Simulation summary

PBEsol gives AlSb (-1.6% uniaxial strain along [110]) a density of 4.266 g/cm³, a mean nearest-neighbor separation of 2.654 Å, a shortest Al nearest-neighbour distance of 2.654 Å, a maximum first-shell bond length around aluminum of 2.665 Å and a mean transverse strain ε_trans of 0.413 %. Experiment gives unstrained AlSb (F-43m) a density of 4.26 g/cm³ (300 K).
PBE gives ordered Sr0.5Ca0.5Zr0.5Ti0.5O3 (space group F-43m, No. 216) a lattice constant a of 8.066 Å, a density of 4.591 g/cm³ and a mean nearest-neighbor separation of 2.149 Å.
SCAN predicts that MoW2Zr (space group P2/m, No. 10) (+3% shear strain between [001] and [010]) has a N(E) within ~0.2 eV of E_F of 0.775 states/eV per atom and an average electron speed at the Fermi level of 4.920 10⁵ m/s.
PET-OMat-S (machine-learned potential) predicts that B19 MoIr (space group Pmma) has a volume of 15.0 Å3/atom. Measurements on it find a volume of 14.64 Å³/atom (diffraction).
HSE06@PBE gives AsIn3P2 (space group P3m1, No. 156) a theoretical direct gap E_g,dir of 1.057 eV.
PET-OMAD-S (machine-learned potential) gives rock-salt TaC (space group Fm-3m) a volume of 10.9 Å3/atom. In the lab, it shows a volume of 11.04 Å³/atom (diffraction).
PBEsol predicts that anatase O2Ti (+4.5% shear strain between [100] and [001]) has a mean nearest-neighbor separation of 1.927 Å, a shortest Ti nearest-neighbour distance of 1.925 Å and a maximum first-shell bond length around titanium of 1.989 Å.
r²SCAN predicts that BaGe (space group P63/mmc, No. 194) (started as NiAs type) has a formation energy per atom of -0.10 eV atom⁻¹.